DFT-r2SCAN gives Al<sub>3</sub>PAsSb (Cm, no. 8) (0.5 GPa) a longest As–X distance (X = first-shell neighbor) of 2.470 Å and a relative volume change of -0.678 %.

MACE-MPA-0 (machine-learned potential) predicts that Ca<sub>6</sub>Se<sub>3</sub>TeS<sub>2</sub> (C2/m, no. 12) has an average volume per atom of 26.5 Å3/atom.

GAM predicts that Al5N2As3 (R3m) has a computed energy band gap of 0.00 eV.

DFT-r2SCAN gives Mn<sub>2</sub>RhB<sub>2</sub> (Cmmm, no. 65) an a-axis length of 2.976 Å, a unit-cell parameter b of 10.94 Å, a length of lattice vector c of 3.075 Å, a calculated density of 7.775 g/cm3 and a mean nearest-neighbour (NN) spacing of 2.057 Å.

DFT-r2SCAN gives Ca<sub>2</sub>CdNi<sub>2</sub> (Immm, no. 71) a formation energy of -0.16 eV atom⁻¹.

DFT-HSE06 gives ZrGeO4 (I41/a) (+3% biaxial strain in the (001) plane) a computed lowest direct bandgap of 5.414 eV.

SCAN+rVV10 gives SrPdCu<sub>4</sub> (P-6m2, no. 187) a formation energy of -0.20 eV atom⁻¹.

DFT-PBEsol gives Pb<sub>6</sub>ZnSTe<sub>6</sub> (R3m, no. 160) a formation energy of -0.34 eV atom⁻¹.

DFT (LDA) predicts that Hg4ZnSe2Te3 (Imm2) has an average volume per atom of 30.1 Å3/atom.

WC predicts that KNaLi2Te2 (P4mm) has a formation energy of -1.02 eV atom⁻¹.

Experimentally, GeO2 (amorphous) has a Young's modulus of 43.1 GPa. Experimentally, GeO2 (amorphous, vitreous) has a shear modulus of 18.1 GPa (298 K). PET-OMAD-S (machine-learned potential) gives germanium oxide (I4<sub>1</sub>/amd, no. 141) a polycrystalline shear modulus in the Voigt-Reuss-Hill approximation of 88.50 GPa, an E<sub>VRH</sub> of 227.4 GPa, a stiffness matrix element C11 of 344.2 GPa, a stiffness matrix element C12 of 79.15 GPa, a stiffness matrix element C13 of 124.8 GPa and a stiffness matrix element C33 of 246.1 GPa.

PET-OMAD-S (machine-learned potential) gives ordered InP<sub>0.25</sub>Sb<sub>0.75</sub> (R3m, no. 160) a lowest zone-center optical phonon frequency (negative if imaginary) of 29.89 cm⁻¹.

HSE12 gives Ba<sub>2</sub>CuAl<sub>2</sub> (R-3m, no. 166) a computed energy band gap of 0.00 eV.

PET-MAD-S 1.6 (machine-learned potential) gives Sr<sub>2</sub>TeF<sub>2</sub> (I4/mmm, no. 139) a stiffness matrix element C44 of 28.02 GPa, a polycrystalline Poisson's ratio ν (Hill average) of 0.242, a v<sub>L</sub> (polycrystal) of 4.354 km/s, a shear sound speed (polycrystalline) of 2.542 km/s and a Debye temperature from elastic constants of 296.3 K.

DFT-r2SCAN gives Au<sub>2</sub>Pd (I4/mmm, no. 139) an average volume per atom of 16.8 Å3/atom.

As measured, unstrained ZnO (P63mc) has a volume of 11.90 Å³/atom (293 K, diffraction). mBEEF predicts that B3 zinc(II) oxide (ε_[001] = -2.4%, uniaxial) (remark: doubtful: the cell isn't fully relaxed) has an average volume per atom of 12.1 Å3/atom.

DFT-PBEsol gives MgAg<sub>2</sub>SnS<sub>4</sub> (P-42m, no. 111) a stiffness matrix element C13 of 54.39 GPa, a stiffness matrix element C33 of 74.42 GPa, a stiffness matrix element C44 of 22.44 GPa, a polycrystalline Poisson's ratio ν (Hill average) of 0.382, a v<sub>L</sub> (polycrystal) of 4.333 km/s and a shear sound speed (polycrystalline) of 1.896 km/s.

DFT-PBEsol gives Pt<sub>3</sub>AuAl<sub>8</sub> (Pm-3m, no. 221) a lowest zone-center optical phonon frequency (negative if imaginary) of 97.49 cm⁻¹.

PBEsol0 predicts that zinc silicon nitride (R3m, no. 160) (at the lattice parameters of ZnGeN<sub>2</sub>) has a computed lowest direct bandgap of 2.241 eV.

DFT-r2SCAN gives ordered In<sub>0.25</sub>Ga<sub>0.75</sub>N (Pmm2, no. 25) (remark: doubtful) a total (electronic + ionic) dielectric constant of 11.0.

OFR2 predicts that Nb<sub>3</sub>VO<sub>10</sub> (Pm, no. 6) (remark: doubtful: it includes the strain energy of another functional's geometry) has an excess enthalpy over a mechanical mixture of Pmmn V<sub>2</sub>O<sub>5</sub> and Pmmn Nb<sub>2</sub>O<sub>5</sub> of 12.12 meV atom⁻¹.

rMS-RPBEl predicts that NbZn<sub>2</sub>Ga (P4/mmm, no. 123) has a density of states within about 0.2 eV of the Fermi energy of 0.212 states/eV per atom and an average Fermi velocity of 7.527 10⁵ m/s.

PBEsol0+SOC predicts that PbHg2ZnS4 (I-42m) (on the lattice of CdHg2ZnS4) has a computed lowest direct bandgap of 2.903 eV.

DFT-r2SCAN gives C<sub>5</sub>Sn<sub>3</sub> (R3m, no. 160) a computed energy band gap of 0.00 eV.

DD-PBE0+SOC predicts that Rb<sub>4</sub>BeAs<sub>2</sub> (R-3m, no. 166) (at the lattice parameters of Cs<sub>4</sub>BeAs<sub>2</sub>) has a computed lowest direct bandgap of 1.593 eV.

TM predicts that CuGeAsTe (R3m, no. 160) (at the lattice parameters of CuSiAsTe) has a density of states within about 0.2 eV of the Fermi energy of 0.265 states/eV per atom and an average Fermi velocity of 4.706 10⁵ m/s.

DFT-PBEsol predicts that ordered In<sub>0.25</sub>Ga<sub>0.75</sub>Sb (Pm, no. 6) has an average volume per atom of 30.0 Å3/atom.

HSEsol predicts that ordered Ga<sub>0.5</sub>Al<sub>0.5</sub>BSb<sub>2</sub> (Amm2, no. 38) has a computed lowest direct bandgap of 0.519 eV.

MACE-MPA-0 (machine-learned potential) gives InAlO<sub>3</sub> (P2<sub>1</sub>/m, no. 11) a polycrystalline shear modulus in the Voigt-Reuss-Hill approximation of 61.21 GPa, an E<sub>VRH</sub> of 158.5 GPa, a polycrystalline Poisson's ratio ν (Hill average) of 0.294, a v<sub>L</sub> (polycrystal) of 6.563 km/s, a shear sound speed (polycrystalline) of 3.543 km/s and a Debye temperature from elastic constants of 501.7 K.

DFT-r2SCAN gives ordered CsVTe<sub>0.5</sub>S<sub>0.5</sub>Se<sub>2</sub> (P1, no. 1) an average distance between Te and its 2 nearest neighbours of 2.558 Å.

DFT-HSE06 gives Cs<sub>2</sub>MoOF<sub>5</sub> (I4mm, no. 107) an average volume per atom of 22.3 Å3/atom.

DFT (LDA) gives Y<sub>3</sub>AlO (Pm-3m, no. 221) a density of states within about 0.2 eV of the Fermi energy of 0.507 states/eV per atom.